Computed values

Al4Ni2Ru3Nb (Amm2, No. 38), (010) face, 4.2 Å thick film / HISS (remark: doubtful) / average DOS within approximately ±0.2 eV of the Fermi level 0.374 states/eV per atom
Sn3Si4C3 (Cm), neutral Sn vacancy (site 1 of 3), 30-atom cell / DFT (r2SCAN) / displacement d_max of the most displaced host atom 2.365 Å
Co2NiAgAl4 (Cmmm), neutral Al-on-Ni antisite, 32-atom cell, from the pure elements / AM05 (remark: doubtful: it includes the strain energy of another functional's geometry) / E_form 1.8 eV
Cu4Ag (I4/mmm, No. 139), Au-for-Cu substitution (next to 12 Cu), substituted fraction x = 1/20 / DFT (r2SCAN) / energy of substitution -0.2 eV
NiSiGe (P4/mmm, No. 123) / PBEsol+DMFT / calculated band gap 0.0 eV
beta-diuranium trinitride, (0001) face, 11.3 Å thick film / DFT (PBEsol) / WF 4.0 eV
Li2Na2K3RbTe4 (Fmm2, No. 42) / TASK (remark: doubtful) / direction-averaged hole mass mh (harmonic mean) 1.096 mₑ
MoTlOCl4 (C2) / MS-PBEl (remark: doubtful) / me* 1.39 mₑ
BaCaCuAl (R3m), Ni substituting for Al, 1 in 7 / DFT (PBEsol) / energy of substitution 0.3 eV
InNiNb4C2 (P-6m2, No. 187), neutral In antisite on the Nb site (site 2 of 2), cell size N_atoms = 32 / DFT (r2SCAN) / average DOS within approximately ±0.4 eV of the Fermi level 0.489 states/eV per atom
Zn4Au2Zr3 (C2/m, No. 12) / DFT (r2SCAN) / volume per atom 17 A^3/atom
TiErSi (P4/nmm, No. 129) / r2SCAN+SOC / average DOS within approximately ±0.2 eV of the Fermi level 1.335 states/eV per atom / largest local spin magnetic moment μ_spin 2.600 Bohr magnetons / highest atom-resolved orbital moment mL in absolute value 2.254 Bohr magnetons; vs measured: ordered moment = 8.4 μB (for Er, 2 K, neutron powder diffraction)
Nb4SrLi3O12 (Im-3, No. 204), S-for-O substitution, substituted fraction x = 1/24 / vdW-DF-cx (remark: doubtful: it includes the strain energy of another functional's geometry) / energy of substitution 4.1 eV
Ta3WS6Se2 (Imm2), P substituting for Se, 1 in 4 / r2SCAN+D3(BJ) / average DOS within approximately ±0.4 eV of the Fermi level 0.458 states/eV per atom
W4Mo3 (R3m), (11-20) surface, 11.1 Å film / DFT (r2SCAN) / surface formation energy 3.3 J m⁻²
TlAuBr4 (C2/m, No. 12), two-dimensional structure, 4-layer / hybrid DFT (HSE06) / electron affinity (EA) 5.8 eV